MACE-MPA-0+D3(BJ) (machine-learned potential) run on TiZr₂S₃H₃I₃ in Cm (remark: without LO-TO splitting) finished: highest Γ-point phonon frequency = 1067 cm^-1
HSE run on Ag₂PS₄ in I4̄2m finished: theoretical E_gap = 0.00 eV
r²SCAN run on Sn2Ge3S2Se3 in R3m finished: formation energy = -0.26 eV/atom
LDA (VWN) run on ordered Ta₁.₅Nb₁.₅Pt in R32 (remark: doubtful: the average over energy may be far from the value at the Fermi level itself, and can even change the other way) finished: electronic density of states near the Fermi level (within about 0.2 eV) = 1.193 states/eV per atom
LDA run on Pd₂Fe₂Cr in I4/mmm, external pressure of 3 GPa (remark: doubtful: the result may owe much to the strain of another method's geometry) finished: electronic density of states near the Fermi level (within about 0.2 eV) = 1.174 states/eV per atom, spin polarization near EF = -13.78 %, highest spin magnetic moment among all atomic sites = 2.296 Bohr magnetons
r²SCAN run on Co₄NbSc in F4̄3m, (110) biaxial strain, ε = -1% finished: theoretical E_gap = 0.00 eV
MACE-MPA-0 (machine-learned potential) run on PtZrGe in P6̄2m finished: average volume per atom = 17.5 A^3/atom [experimental value: PtZrGe (Pnma): volume = 16.91 Å³/atom (295 K, diffraction)]
PET-MAD-S 1.6 (machine-learned potential) run on MgRaSbH in P3m1 finished: elastic modulus C44 = 19.02 GPa, isotropic Poisson ratio (VRH) = 0.277, longitudinal wave speed cL in a polycrystal = 3.252 km/s, isotropic aggregate VS = 1.806 km/s, θD^el = 197.3 K
r2SCAN+D3(BJ) run on Sn₃HfSSe₇ in P3m1, +2.4% biaxial strain parallel to (0001), zero out-of-plane strain finished: nearest-neighbor distance averaged over all atoms = 2.705 angstrom, minimum first-shell distance around Hf = 2.697 angstrom, d_max from Hf to its first coordination shell = 2.698 angstrom
GGA-PBEsol run on BePbCd2S4 in I-42m finished: hole eff. mass (directional harmonic avg.) = 0.482 mₑ, highest phonon frequency at q = 0 for the cell used in the calculation = 498.7 cm^-1
GGA-PBEsol run on SnGeSi₄ in I4̄m2 finished: isotropic shear modulus μ (Hill approximation) = 50.30 GPa, Young's modulus E in the Hill approximation = 124.1 GPa, elastic modulus C11 = 152.6 GPa, elastic modulus C12 = 27.72 GPa, elastic modulus C13 = 52.40 GPa
LDA run on Ca2PtGaO6 in R-3, at 16 GPa finished: electronic density of states near the Fermi level (within about 0.2 eV) = 0.476 states/eV per atom
r²SCAN run on CdMg3Te4 in Pmm2 finished: min. optical phonon freq. at Γ (imag. as negative) = 38.29 cm^-1, ε∞ (isotropic average) = 5.471, n∞ (orientational average) = 2.339
LDA run on SnGeS₃ in R3̄ finished: bulk modulus B = 46 GPa
PET-MAD-S 1.6 (machine-learned potential) run on In₃P₂N in Imm2 finished: average volume per atom = 21.8 A^3/atom
MACE-MPA-0 (machine-learned potential) run on Ca2La2O2S3 in C2/m finished: formation energy = -2.61 eV/atom